Simulation summary

crystal & symmetry & case & method & remark & calculated energy gap [eV] & experimental value \\
\hline
indium(I) tetrafluoroborate & I-42m & - & DFT-HSE06 & - & 5.51 & - \\
NiAl4Pb & P4/mmm & - & LAK & doubtful: it relaxed to a cell whose proportions differ from the given one's by over 8% & 0.00 & - \\
scandium sesquisulfide & P-3m1 & - & HSE06+D3(BJ) & - & 2.48 & Sc2S3 (Fddd): band gap = 2.8 eV \\
NbO$_{5}$Sb & P4/n & - & DFT-PBEsol & - & 1.97 & - \\
CaO$_{4}$Rb$_{2}$Th & P2/m & - & DD-r2SCANH+SOC & - & 5.86 & - \\
HIrS$_{2}$ & R3m & - & DFT-HSE06 & - & 2.53 & - \\
Br$_{5}$K$_{2}$MoO & I4mm & - & DD-PBE0 & - & 3.40 & - \\
GaIn$_{2}$N$_{3}$ & P3m1 & - & DFT (LDA) & doubtful: the gap is so narrow that the bands may be crossed or inverted & 0.06 & - \\
CdS$_{2}$SeZn$_{2}$ & Cc & - & DFT-r2SCAN & - & 1.90 & - \\
Sn2Mo2SSe7 & P3m1 & - & DFT-PBEsol & - & 0.00 & - \\
InGa3P2Sb2 & P3m1 & +1.5% biaxial strain in the (0001) plane & DFT-PBEsol & - & 0.00 & - \\
La$_{6}$LuO$_{2}$Sc & Fm-3m & - & HSEsol & - & 0.00 & - \\
CGe$_{3}$SnTi$_{3}$ & P3m1 & - & SCAN & - & 0.00 & - \\
NiPtZr$_{4}$ & P4/mmm & - & r2SCAN+rVV10 & - & 0.00 & - \\
ilmenite sodium niobium oxide & - & - & PBE0-1/3 & - & 7.23 & NaNbO3 (perovskite, Pbcm): band gap = 3.3 eV \\
ordered AlSnSe$_{1.5}$S$_{0.5}$ & Fmm2 & -1.5% uniaxial strain parallel to [010] & DFT-HSE06 & - & 0.00 & - \\
BaLaAuS2Se & Cmcm & - & DFT-HSE06 & - & 2.36 & - \\
InAl4PAs4 & R3m & - & DFT-HSE06 & - & 1.49 & - \\
MgGa3 & P4/mmm & - & DFT-HSE06 & - & 0.00 & - \\
Li$_{6}$S$_{2}$Se & I4/mmm & biaxially strained by +0.75% in the (001) plane & mBJ & - & 4.47 & - \\
LiRbSe$_{2}$Zn & I-4m2 & - & SCAN0 & - & 3.90 & - \\
GeMgO$_{5}$Zn$_{3}$ & Imm2 & using the MgCdZn$_{3}$O$_{5}$ cell parameters & DFT-HSE06 & - & 0.77 & - \\
CuTi$_{4}$Zn & P4/mmm & - & HSE03 & - & 0.00 & - \\
CNNbV & P-6m2 & - & DFT-PBEsol & - & 0.00 & - \\
Br$_{4}$Cl$_{2}$Rb$_{2}$Ti & I4/mmm & - & mTASK & - & 2.42 & - \\
C$_{2}$Ta$_{2}$WZr & P3m1 & using the Ta$_{2}$NbWC$_{2}$ cell parameters & DFT-HSE06 & - & 0.00 & - \\
ordered Ba$_{0.5}$Sr$_{1.5}$MgAs$_{2}$ & Cm & - & ωB97X & - & 5.62 & - \\
SrMgZnGa2 & I-4m2 & at 4 GPa & DFT-HSE06 & - & 0.00 & - \\
β-gallium(II) selenide & P6$_{3}$/mmc & +2% (10-10) biaxial strain, out-of-plane dimension fixed & HSE06+D3 & - & 1.84 & unstrained GaSe (P63/mmc): band gap = 2.01 eV (295 K, photoluminescence peak) \\
Lu3N2 & P-3m1 & - & HSEsol+SOC & - & 0.00 & - \\
ordered SbTeI$_{0.75}$Cl$_{0.25}$ & Cm & - & r2SCAN+rVV10+SOC & - & 0.54 & - \\
AsN$_{3}$Nb$_{2}$Ta$_{2}$ & Pmm2 & - & HSEsol & - & 0.38 & - \\